First-principles data

Formula  Space group  System  observed  Theory  Remark  Result
ordered TiNb0.5Ta0.5N2  Cmmm, no. 65  -  -  PET-MAD-S 1.6 (machine-learned potential)  -  bulk modulus 265 GPa
antifluorite Na2S  Fm-3m  -  -  GGA-PBE  -  calculated lowest direct band-gap energy E_dir 2.540 eV
In2AlNAs2  I-4m2, no. 119  -  -  GGA-PBEsol  -  bulk modulus 79 GPa
ordered BeSe0.5S0.5  P-4m2, no. 115  2/2 SL  -  GGA-PBEsol  -  volumetric mass density 3.453 g/cc; mean distance to the closest neighbouring atom 2.149 Å; a 3.530 Å; lattice parameter c 9.963 Å; average bond length from Se to its 4 closest atoms 2.200 Å; average bond length from S to its 4 closest atoms 2.121 Å
MgZn2O3  I4/mmm, no. 139  -  -  GGA-PBEsol  -  lowest ω_opt(Γ) (< 0 if imaginary) 126.3 1/cm; Tr(κL)/3 at 300 K 11.78 W/(m·K); 300 K lattice thermal conductivity (LTC) transverse to the c axis 12.77 W/(m·K); Tr(κL)/3 at 300 K with zero isotopic mass variance 11.94 W/(m·K)
γ-titanium monoaluminide  -  -  formation enthalpy -72.7 kJ/mol  r²SCAN  doubtful: it includes the strain energy of another functional's geometry  formation energy -0.5 eV atom⁻¹
Ti2MoB6  R-3m, no. 166  -  -  GGA-PBEsol  -  volumetric mass density 5.635 g/cc; mean distance to the closest neighbouring atom 1.948 Å; a 5.257 Å; lattice parameter c 9.474 Å; average bond length from Mo to its 12 closest atoms 2.362 Å; average bond length from Ti to its 12 closest atoms 2.358 Å
zinc-blende ZnSe  F-43m  -2% uniaxial strain along [001]  unstrained ZnSe (F-43m): volume 22.55 Å³/atom (diffraction)  WC  -  cell volume per atom 22 Å^3/atom
TiNiSi  F-43m  -  -  LDA  -  hole conductivity effective mass (directional harmonic mean) 1.174 mₑ; polycrystalline shear modulus in the Voigt-Reuss-Hill approximation 105.7 GPa; Young's modulus E in the Hill approximation 266.1 GPa; elastic modulus C11 309.6 GPa; elastic modulus C12 120.4 GPa
AgCuSn2  P-3m1  -  -  GGA-PBEsol  -  electronic density of states near the Fermi level (within about 0.2 eV) 0.341 states/eV per atom; avg. Fermi velocity vF 10.65 10⁵ m/s; polycrystalline shear modulus in the Voigt-Reuss-Hill approximation 29.97 GPa; Young's modulus E in the Hill approximation 80.09 GPa; elastic modulus C11 114.9 GPa; elastic modulus C12 72.25 GPa
hcp metallic silver  P63/mmc, no. 194  initially HCP  -  PBE+D3(BJ)  -  electronic density of states near the Fermi level (within about 0.2 eV) 0.278 states/eV per atom; avg. Fermi velocity vF 13.48 10⁵ m/s; energy relative to fcc 4.87 meV atom⁻¹
ZnSiO3 (zinc metasilicate)  R-3c, no. 167  -  ZnSiO3 (phase not stated): formation enthalpy -1260 kJ/mol (298 K)  MACE-MPA-0 (machine-learned potential)  -  formation energy -2.1 eV atom⁻¹
BeZnS2  P-4m2, no. 115  -  -  PW91  -  CBM effective mass 0.41 mₑ
LuN2  Fm-3m  -  -  GGA-PBEsol  -  cell volume per atom 12 Å^3/atom
ordered Zn0.75Hg0.25S  P-43m, no. 215  -  -  GGA-PBEsol  -  vt (polycrystal) 2.284 km s⁻¹; Debye temperature from elastic constants 278.0 K
HfWN2  P-6m2, no. 187  -  -  r²SCAN  -  cell volume per atom 11 Å^3/atom